DFT results

Within LDA, AlC3Ta4 MAX phase is found to have a B0 of 262 GPa. Experimentally, AlC3Ta4 (P63/mmc) has a bulk modulus of 261 GPa (high-pressure X-ray diffraction).

Within BLYP, vanadium aluminum carbide MAX phase is found to have a B0 of 154 GPa. In experiments on it, the bulk modulus is 201 GPa (powder, synchrotron X-ray diffraction in diamond-anvil cell).

Within AFQMC, CaSnSiO5 (C2/c) (on the r2SCAN structure) (remark: in a supercell of 16 atoms, carried to the infinite crystal by the RPA) is found to have an atomic volume of 12.2 Å^3/atom. In the lab, it shows a volume of 12.13 Å³/atom (300 K, diffraction).

Within r2SCAN+D4, sodium lutetium sulfide (NaLuS2) (No. 166) is found to have an enthalpy of formation of -2.12 eV per atom.

Within HSE06, CdCsTe3Tm (No. 63) is found to have an enthalpy of formation of -1.25 eV per atom.

Within HSEsol, red lead (Pb3O4) is found to have an atomic volume of 18.1 Å^3/atom. As measured, Pb3O4 (P42/mbc) has a volume of 18.20 Å³/atom (293 K, diffraction).

Within optB86b-vdW, B2 thallous chloride is found to have an elastic stiffness c33 of 47.1 GPa, an elastic stiffness c44 of 10.9 GPa and an elastic stiffness c66 of 10.9 GPa. Experiment gives TlCl (Pm-3m) a C44 of 7.6 GPa (single crystal).

Within rVV10, sodium indate (NaInO2) (No. 166) is found to have a calculated smallest valence-to-conduction band separation at the same k-point of 1.85 eV. Experiment gives it a band gap of 3.9 eV (rhombohedral delafossite, powder, diffuse reflectance spectroscopy).

rock-salt rubidium chloride (No. 225) was studied in revPBE, where its B0 equals 11 GPa. Measurements on it find a bulk modulus of 15.6 GPa (rocksalt, 293 K).

Within HSE06, tetragonal RhTi is found to have an enthalpy of formation of -0.89 eV per atom. As measured, RhTi (phase not stated) has a formation enthalpy of -143 kJ/mol (calorimetry at 1400 K, high-temperature mixing calorimetry).

Within r2SCAN+rVV10, AlB2-type manganese diboride is found to have an atomic volume of 7.8 Å^3/atom. When MnB2 (P6/mmm) is measured, the volume is 7.92 Å³/atom (diffraction).

Tl3AsS4 (Pnma) (on the r2SCAN+rVV10 structure) was studied in G₀W₀@PBE, where its calculated smallest valence-to-conduction band separation at the same k-point equals 2.41 eV. As measured, it has a band gap of 1.8 eV.

CuCd(SeO3)2 (P21/c) was studied in r2SCAN+D4, where its spin moment of copper equals 0.68 Bohr magnetons.

cadmium orthosilicate (Cd2SiO4) (No. 70) was studied in revPBE, where its elastic stiffness c33 equals 231 GPa, its elastic stiffness c44 equals 22.5 GPa and its elastic stiffness c66 equals 31.1 GPa.

Within PBEsol, FeB-type thorium monosilicide is found to have an enthalpy of formation of -0.72 eV per atom. Experimentally, it has a formation enthalpy of -128 kJ/mol (orthorhombic, 298 K).

Within PBE0, Ca2CuO3 (Immm) is found to have a calculated smallest valence-to-conduction band separation at the same k-point of 4.47 eV.